Q: What does HSE06 hybrid DFT give for zirconium titanate (P-4m2) (at 6 GPa)?
A: The theoretical lowest direct band-gap energy E_dir is 3.992 eV.
Experimentally, ZrTiO4 (alloy, Pbcn) at ambient pressure has a band gap of 3.65 eV (diffuse reflectance at room temperature).

Task: estimate the MACE-MPA-0 (machine-learned potential) result for Ni3Cu3In2 (R-3m).
Answer: cell volume per atom 13.7 Å³/atom

Q: What does DFT (PBE) give for Fe3Ni2 (C2/m) (-2.25% uniaxial strain along [001], other dimensions held)?
A: The magnetization M is 1.78 μB/atom.
In experiments on unstrained Fe0.6Ni0.4 (alloy, Fm-3m), the saturation moment per atom is 1.673 μB (5 K, SQUID magnetometry).

Q: What does r2SCAN meta-GGA give for Pd2GeIn (C222) (at 2.5 GPa)?
A: The lattice parameter a is 2.996 Å, the unit cell dimension b is 8.575 Å, the unit-cell parameter c is 5.306 Å, the ρ is 9.752 g/cm3, the average nearest-neighbor distance ⟨dNN⟩ is 2.607 Å and the shortest center-to-vertex distance in the Pd coordination polyhedron is 2.584 Å.

Task: estimate the PBE+D3(BJ) result for Sn2S3Te (P3m1) (+2.4% biaxial strain in the (0001) plane, other dimensions held).
Answer: theoretical E_gap 0.00 eV

Q: What does DFT (PBE) give for Mn5FeSn2 (Amm2) (+2.4% biaxial strain in the (010) plane)?
A: The density of states within about 0.2 eV of the Fermi energy is 0.907 states/eV per atom, the spin polarisation near the Fermi level is 8.96 %, the largest single-site spin moment (m_max) is 1.847 μB, the strain energy per atom is 13.48 meV atom⁻¹ and the mean in-plane stress (negative in compression) is 6.322 GPa.

Task: estimate the r2SCAN meta-GGA result for Ta2Nb3N5 (P-6m2) (-1.5% biaxial strain in the (0001) plane) (remark: without LO-TO splitting).
Answer: highest Γ-point phonon frequency 649 cm⁻¹

Q: What does PBE+D3(BJ) give for 2H-tin(IV) sulfide (P-3m1)?
A: The incompressibility is 35 GPa.
As measured, SnS2 (P-3m1) has a bulk modulus of 27.9 GPa.

Task: estimate the DFT (PBE) result for CsScPBr (R3m) (remark: without LO-TO splitting).
Answer: highest Γ-point phonon frequency 286 cm⁻¹

Task: estimate the DFT-LDA result for Al3InN4 (Pm-3m) (-3% uniaxial strain along [110]).
Answer: cell volume per atom 9.3 Å³/atom

Task: estimate the DFT (PBEsol) result for Ti2Fe4SnC (P4/mmm) (at 4 GPa).
Answer: lattice parameter a 3.956 Å, unit-cell parameter c 5.753 Å, ρ 8.298 g/cm3, average nearest-neighbor distance ⟨dNN⟩ 2.405 Å, shortest center-to-vertex distance in the Sn coordination polyhedron 2.534 Å and longest Sn–neighbour distance in the first coordination sphere 2.877 Å

Task: estimate the DFT (PBEsol) result for CdHgSSe (R3m).
Answer: cell volume per atom 26.8 Å³/atom

Q: What does DFT (PBE) give for nickel diarsenide (Pa-3) (on the lattice of PtAs2)?
A: The polycrystalline Poisson's ratio ν (Hill average) is 0.209, the aggregate compressional wave velocity VP is 4.206 km/s, the isotropic aggregate VS is 2.550 km/s and the θD from elastic constants is 317.1 K.

Task: estimate the GFN1-xTB (tight binding) result for Al3P2As (P3m1).
Answer: cell volume per atom 21.5 Å³/atom

Task: estimate the r2SCAN meta-GGA result for rhombohedral FeF3 (R-3c) (+1.5% biaxial strain in the (0001) plane).
Answer: theoretical E_gap 3.12 eV

Q: What does HSE06@PBE give for GaB5N3P3 (P-6m2) (at 0.5 GPa)?
A: The theoretical lowest direct band-gap energy E_dir is 0.958 eV.

Q: What does DFT-LDA give for CuSn2ZnO4 (P4mm)?
A: The density of states within about 0.2 eV of the Fermi energy is 0.268 states/eV per atom.

Task: estimate the PBE+D3(BJ) result for zirconium ditelluride (P-3m1) (+2% biaxial strain in the (0001) plane).
Answer: cell volume per atom 29.2 Å³/atom

Task: estimate the DFT (PBEsol) result for HfZrTi2Ge4Si4 (C2).
Answer: density of states within about 0.4 eV of the Fermi energy 0.342 states/eV per atom

Task: estimate the MS2 result for ScTaS2Te2 (P3m1) (remark: doubtful: it includes the strain energy of another functional's geometry).
Answer: ΔEf -0.96 eV atom⁻¹

Task: estimate the rev-vdW-DF2 result for Sc3InN4 (P-43m) (+0.5% biaxial strain in the (111) plane).
Answer: effective mass of electrons 0.32 mₑ

Q: What does DFT (PBE) give for AuAgTl6 (R-3m)?
A: The lattice parameter a is 5.482 Å, the unit-cell parameter c is 25.93 Å, the ρ is 11.30 g/cm3 and the average nearest-neighbor distance ⟨dNN⟩ is 3.156 Å.

Q: What does DFT-LDA give for SiC (P3m1)?
A: The cell volume per atom is 10.6 Å³/atom.
Experiment gives SiC (R3m) a volume of 10.36 Å³/atom (diffraction).

Task: estimate the HSE06@PBE result for indium niobate (Pnna) (on the lattice of BiNbO4).
Answer: theoretical E_gap 2.76 eV